LaFeO3 (space group R-3c) (no spin) was studied in WC, where its DOS near EF (about ±0.2 eV) equals 1.171 states/eV per atom.
wurtzite AlAs (biaxially strained by +3% in the (0001) plane, cell otherwise fixed) was studied in PBE+D3(BJ), where its lowest Γ-point phonon frequency excluding acoustic modes (imaginary reported as negative) equals 71.04 1/cm.
Within PBE, fluorite CaF2 (at the lattice parameters of CdF2) (remark: without LO-TO splitting) is found to have a maximum zone-center phonon frequency (no LO-TO splitting) of 312 1/cm. As measured, unstrained CaF2 (fluorite, Fm-3m) has a highest zone-centre phonon of 323 cm⁻¹ (single crystal, 300 K, Raman spectroscopy).
BNO4 (space group I-4) was studied in PBEsol, where its incompressibility equals 121 GPa.
KCuO (space group I4/mmm, No. 139) (at the lattice parameters of RbCuO) was studied in RPBE (remark: doubtful), where its hole conductivity effective mass (directional harmonic mean) equals 5.091 mₑ.
Within MACE-MPA-0 (machine-learned potential), HfZrTiO6 (space group P3m1) is found to have an atomic volume of 11 Å^3/atom.
Within MACE-MPA-0 (machine-learned potential), NbVNi6 (space group C2/m, No. 12) is found to have an atomic volume of 12 Å^3/atom.
Within PBE, an ultrathin sheet of HfZr2Se5Te is found to have a theoretical smallest valence-to-conduction band gap at the same k-point of 0.258 eV.
Within PBEsol, LaBiAl2O6 (space group I-42m) (remark: doubtful) is found to have a hole conductivity effective mass (directional harmonic mean) of 1.429 mₑ.
Within WC, an ultrathin sheet of GeBiSbTe4 (remark: doubtful) is found to have a valence band maximum below the vacuum level of 4.7 eV.
Within PET-MAD-S 1.6 (machine-learned potential), Sr2TiTaO6 (space group P4/mmm, No. 123) ((001) plane strained biaxially by +1.5%) is found to have an atomic volume of 13 Å^3/atom.
Within PBE, ordered Si2.5Ge0.5N4 (space group Pm, No. 6) ((001) plane strained biaxially by +2%) is found to have a lattice parameter a of 7.871 angstrom, a cell length b of 3.014 angstrom, a lattice parameter c of 7.697 angstrom, a D_calc of 3.436 g cm⁻³, a nearest-neighbor distance averaged over all atoms of 1.757 angstrom and a shortest bond length from Si to its first coordination sphere of 1.726 angstrom.
K2PtCl4 (space group P4/mmm) was studied in r2SCAN, where its electron effective mass m* equals 0.92 mₑ.
InAl2Sb3 (space group P3m1, No. 156) was studied in LDA, where its hole conductivity effective mass (directional harmonic mean) equals 0.132 mₑ.
GeTiO3 (space group Pm-3m) was studied in WC (remark: without LO-TO splitting), where its maximum zone-center phonon frequency (no LO-TO splitting) equals 578 1/cm.
FeCoPtNi (space group Pmmm, No. 47) was studied in PBEsol, where its atomic volume equals 12 Å^3/atom.
NbVGa6 (space group C2/m, No. 12) was studied in LDA, where its atomic volume equals 15 Å^3/atom.
TaMo3S8 (space group Imm2, No. 44) (uniaxial strain ∥ [001]: +1%, transverse dimensions constant) was studied in GFN1-xTB (tight binding), where its DOS near EF (about ±0.4 eV) equals 0.297 states/eV per atom, its elastic strain energy equals 0.853 meV per atom and its σ_uniaxial (tensile > 0) equals 1.498 GPa.
Within SevenNet-l3i5 (machine-learned potential), TaCoIr (space group Imma, No. 74) is found to have an incompressibility of 303 GPa.
Within GFN1-xTB (tight binding), Ru is found to have an atomic volume of 14 Å^3/atom. Experimentally, it has a volume of 13.57 Å³/atom (diffraction).
Within PET-OMAD-S (machine-learned potential), CuZnO2 (space group P3m1, No. 156) (under 10 GPa pressure) is found to have an atomic volume of 11 Å^3/atom.
Within PBEsol+D3, matlockite-type BaFCl (under 0.5 GPa pressure) is found to have an atomic volume of 22 Å^3/atom. When BaFCl (P4/nmm) at ambient pressure is measured, the volume is 23.56 Å³/atom (diffraction).
YNbO4 (space group P-4m2, No. 115) was studied in HSE06, where its theoretical smallest valence-to-conduction band gap at the same k-point equals 3.505 eV. As measured, YNbO4 (C2/c) has a band gap of 4.1 eV (powder, absorption edge and luminescence excitation).
Within PBEsol, Pb3HfTiO7 (space group I4mm, No. 107) is found to have an electron effective mass m* of 0.75 mₑ.
Within AM05, Ag3As (space group P63/mmc, No. 194) (remark: doubtful: it includes the strain energy of another functional's geometry) is found to have an enthalpy of formation of 0.1 eV/atom.
Within PET-OMAD-S (machine-learned potential), ordered In0.25Ga0.75P (space group R3m, No. 160) ((11-20) plane strained biaxially by +1.6%) is found to have an elastic strain energy of 5.073 meV per atom and a mean biaxial stress (tension positive) of 2.355 GPa.
Within PET-OMat-S+D3(BJ) (machine-learned potential), beta-Sb2Te3 (space group C2/m, No. 12) is found to have an atomic volume of 31 Å^3/atom. Measurements on Sb2Te3 (R-3m) find a volume of 31.24 Å³/atom (diffraction).
chalcopyrite CuGaSe2 was studied in PBEsol+D3(BJ), where its lowest Γ-point phonon frequency excluding acoustic modes (imaginary reported as negative) equals 55.24 1/cm.
Within GFN1-xTB (tight binding), ordered W0.25Mo0.75S1.5Se0.5 (space group Cm, No. 8) (remark: doubtful: it relaxed to a cell whose proportions differ from the given one's by over 8%) is found to have an electron effective mass m* of 0.89 mₑ.
SnHfSi2O8 (space group Pmmm, No. 47) was studied in HSE06, where its theoretical energy band gap equals 3.5 eV.
InAl2N3 (space group P3m1) (+1% uniaxial strain along [11-20]) was studied in PBE, where its lattice parameter a equals 3.254 angstrom, its lattice parameter c equals 8.072 angstrom, its D_calc equals 4.699 g cm⁻³, its nearest-neighbor distance averaged over all atoms equals 1.935 angstrom, its shortest bond length from Al to its first coordination sphere equals 1.870 angstrom and its maximum first-shell Al–neighbour separation r_max equals 1.981 angstrom.
YIn3Si2 (space group P6/mmm, No. 191) was studied in PET-OMat-S (machine-learned potential), where its lowest Γ-point phonon frequency excluding acoustic modes (imaginary reported as negative) equals -45.68 1/cm.